DFT results

When V5B6 (Cmmm) is measured, a = 2.974 Å (quoted experiment, on the paper's own axes). Within r2SCAN, V5B6 [Cmmm, no. 65] ((001) in-plane biaxial strain of +2.4%) is found to have a lattice constant a of 3.038 Å, a lattice constant b of 21.66 Å, a lattice constant c of 2.996 Å, a density of 5.385 g/cm³, a mean distance to the nearest neighbour of 2.002 Å and a shortest distance from V to its first shell of neighbours of 2.228 Å. Al2MgGeO6 [P-3m1, no. 164] ((0001) in-plane biaxial strain of -1.6%) was studied in GW (G0W0 from HSE06), where its computed smallest direct gap equals 3.764 eV. Within EAM (force field), Cu2Co2Ti3 [I4/mmm, no. 139] (at p = 9 GPa) is found to have a volume of 13.1 Å³ per atom. Within r2SCAN, SnCd2Pb2Se5 [P-1, no. 2] (at p = 2 GPa) is found to have a longest distance from Sn to its first shell of neighbours of 3.052 Å and a change in volume of -3.230 %. Pt2RhAg5 [P3m1, no. 156] was studied in r2SCAN, where its magnetic moment equals 0.04 μB per atom. SnIn2Te [I-42d, no. 122] was studied in SevenNet-l3i5 (machine-learned potential), where its formation energy equals -0.15 eV per atom. GaAl2P2As [I4mm, no. 107] ((110) in-plane biaxial strain of +1.5%) was studied in PBEsol, where its density of states within about 0.2 eV of the Fermi level equals 0.435 states/eV per atom, its energy relative to the unstrained cell equals 4.792 meV/atom and its mean in-plane stress, positive in tension equals 2.911 GPa. Within LDA, InPd4Mn3 [I4/mmm, no. 139] (remark: not the ground state) is found to have a density of states within about 0.2 eV of the Fermi level of 0.560 states/eV per atom, a spin polarisation near the Fermi level of -43.30 % and a largest spin moment on one atom of 3.670 μB. TiAgGa [P63/mmc] (+1% biaxial strain in the (0001) plane) was studied in PBEsol+DMFT, where its largest lasting moment of a d shell in the paramagnet equals 0.419 μB, its largest instantaneous moment of a d shell equals 1.716 μB and its mass enhancement of the quasiparticles equals 1.344. YScZn6 [P4/mmm] was studied in PBEsol, where its volume equals 17.1 Å³ per atom. KBiF6 (potassium hexafluorobismuthate(V)) [R-3, no. 148] was studied in BLYP+U (remark: without LO-TO splitting), where its highest zone-center phonon equals 495 cm⁻¹. TaSr2NO3 [Immm, no. 71] ((001) in-plane biaxial strain of +3%) was studied in RS-DDH, where its computed smallest direct gap equals 1.863 eV. Within r2SCAN, MoTa [Pm-3m, no. 221] (in the unit cell of MoW) is found to have a computed band gap of 0.00 eV. Within HSE06, InLaCa2S4 [Imma, no. 74] (Imma ordering, 62% unlike pairs) is found to have a computed band gap of 0.47 eV. Within PBEsol+DMFT, Cu2Fe [Fmmm, no. 69] ((001) in-plane biaxial strain of +0.75%) (remark: not the ground state) is found to have a computed band gap of 0.00 eV. InAg2CuY4 [R-3m, no. 166] was studied in r2SCAN, where its density equals 6.539 g/cm³, its mean distance to the nearest neighbour equals 3.048 Å, its lattice constant a equals 5.134 Å, its lattice constant c equals 25.02 Å and its mean distance from the Y site to its first shell of neighbours equals 3.251 Å.